Calculated properties

GaLaMnO5 (Pbam, no. 55) (temperature: 300, mass of: La, mass: 209.0) was studied in Boltzmann equation in r2SCAN+U, with La's mass set to 209, where its mean relative phonon linewidth at 300 K (BTE, r2SCAN+U, one element's mass changed) equals 1.28 %, its coherence fraction κ_C/κ_L at 300 K (r2SCAN+U, BTE, one element's mass changed) equals 3.57 %, its relative contribution of four-phonon processes to the scattering of heat-carrying modes at 300 K, from the r²SCAN+U Boltzmann transport equation with the atomic mass of one element modified equals 2.6 % and its κ-weighted median phonon MFP at 300 K with mass substitution on one element (Boltzmann transport, r2SCAN with Hubbard U) equals 133.8 nm.
Within r2SCAN+rVV10, Hg2Tl7 (P-3m1, no. 164) is found to have a ρ_calc of 11.90 g cm⁻³, an energy relative to competing phases of 5 meV atom⁻¹, a cohesive energy (E_coh) of 1.98 eV atom⁻¹ and a density of states at the Fermi level of 0.38 per eV per atom.
Ge2Ru2Tm (I4/mmm, no. 139) was studied in DFT-r2SCAN, where its E_f equals -0.68 eV atom⁻¹.
Within r2SCAN+rVV10, for the best-conducting or the mean polarisation, NTi3Zn (Cmcm, no. 63) (remark: above a zero of ε1 at 1.09 eV that is too damped to count) is found to have a lowest plasmon excitation energy (polarization-averaged or polarized along the best-conducting direction) of 15.48 eV.
NZr3 (R-3c, no. 167) was studied in r2SCAN, for the best-conducting or the mean polarisation (remark: above a zero of ε1 at 0.67 eV that is too damped to count), where its lowest plasmon excitation energy (polarization-averaged or polarized along the best-conducting direction) equals 13.67 eV.
Within r2SCAN+U, Mg2O8V3 (P6_3mc, no. 186) is found to have a ρ_calc of 3.99 g cm⁻³ and an energy relative to competing phases of 53 meV atom⁻¹.
Within DFT-r2SCAN, CuHo2KSe4 (130) (Cmcm, no. 63) is found to have a surface energy per unit area of 0.45 J/m².
Within r2SCANh, rock-salt YN (Fm-3m) is found to have an average volume per atom of 14.6 Å3/atom. As measured, it has a volume of 14.50 Å³/atom (diffraction).
MgO6Ti2Zn (R3, no. 146) was studied in DFT-r2SCAN, where its κ_lat along the a axis at 300 K from the phonon Boltzmann equation in r2SCAN equals 6.61 W/m·K, its κ_lat,b (300 K, BTE, r2SCAN) equals 6.61 W/m·K, its c-axis κ_lat at 300 K from first-principles Boltzmann transport (r²SCAN) equals 5.88 W/m·K, its MFP below which phonons contribute 50% of κ_lat at 300 K (r²SCAN, BTE) equals 50.1 nm, its lattice contribution to the thermal conductivity at 300 K (directional average, single isotope per element, r2SCAN + BTE) equals 6.42 W/m·K and its four-phonon contribution to the total scattering rate of heat-carrying phonons at 300 K (BTE, r2SCAN) equals 10.0 %.
Sb2Te2S (R-3m) (temperature: 300) was studied in HSE06+D3, where its κ_L,c (300 K, BTE, HSE06) equals 1.11 W/m·K.
Within DFT-r2SCAN, AlSe8Zr4 (F-43m, no. 216) is found to have an incompressibility of 61 GPa.
Within Meep, on r2SCAN, Al12Mn (Im-3, no. 204) is found to have an extinction ratio of the wire grid at 193 nm of 6.8 dB and a wire-grid transmission for the passed polarisation at 193 nm of 26 %.